{"formula": "IrGa", "sg": "Pnma, No. 62", "xc": "r2SCAN meta-GGA", "formation energy [eV atom⁻¹]": -0.35, "measured": "IrGa (Pm-3m): formation enthalpy -86.6 kJ/mol (give or take 0.019, by direct synthesis calorimetry)"}
{"formula": "CO2", "sg": "Pnma", "xc": "r2SCAN+rVV10", "formation energy [eV atom⁻¹]": -1.40}
{"formula": "TaGe", "sg": "F-43m, No. 216", "xc": "WC", "formation energy [eV atom⁻¹]": 1.08}
{"formula": "Pb2SnHg2Se5", "sg": "R3m, No. 160", "xc": "N12", "remark": "doubtful: it includes the strain energy of another functional's geometry", "formation energy [eV atom⁻¹]": -0.27}
{"formula": "Ag2YAsO4", "sg": "P2/m, No. 10", "xc": "HSE06 hybrid DFT", "remark": "doubtful: it includes the strain energy of another functional's geometry", "formation energy [eV atom⁻¹]": -1.31}
{"formula": "TiS5", "sg": "Cmcm, No. 63", "xc": "MACE-MPA-0+D3(BJ) (machine-learned potential)", "formation energy [eV atom⁻¹]": -0.68}
{"formula": "Hf2Ti2NbN5", "sg": "R-3m, No. 166", "xc": "HSE06 hybrid DFT", "formation energy [eV atom⁻¹]": -1.64}
{"formula": "Ta2AlWN2", "sg": "P21/m, No. 11", "xc": "SevenNet-0 (machine-learned potential)", "formation energy [eV atom⁻¹]": -0.71}
{"formula": "CoPd2AuIn2", "sg": "P-4m2, No. 115", "xc": "r2SCAN meta-GGA", "formation energy [eV atom⁻¹]": -0.21}
{"formula": "ordered Hf0.5Zr0.5B", "sg": "P4/mmm, No. 123", "xc": "PET-MAD-S 1.6 (machine-learned potential)", "formation energy [eV atom⁻¹]": -0.47}
{"formula": "ordered CuGa0.5Al0.5S2", "sg": "Ama2, No. 40", "xc": "MACE-MPA-0 (machine-learned potential)", "formation energy [eV atom⁻¹]": -0.66}
{"formula": "Al2Sc3Ga2N7", "sg": "I4mm, No. 107", "xc": "MACE-MPA-0 (machine-learned potential)", "formation energy [eV atom⁻¹]": -1.11}
{"formula": "Ta5Pd2", "sg": "I4/mmm, No. 139", "xc": "LAK", "remark": "doubtful: it includes the strain energy of another functional's geometry", "formation energy [eV atom⁻¹]": -0.16}
{"formula": "Cu2C2N2TeSe", "sg": "P3m1", "xc": "r2SCAN meta-GGA", "formation energy [eV atom⁻¹]": 0.27}
{"formula": "VMoCo8", "sg": "P4/m, No. 83", "xc": "BLYP", "remark": "doubtful: it includes the strain energy of another functional's geometry", "formation energy [eV atom⁻¹]": 0.00}
{"formula": "ordered Co2VSi1.5Ge0.5", "sg": "Amm2, No. 38", "xc": "HSE06 hybrid DFT", "formation energy [eV atom⁻¹]": -0.18}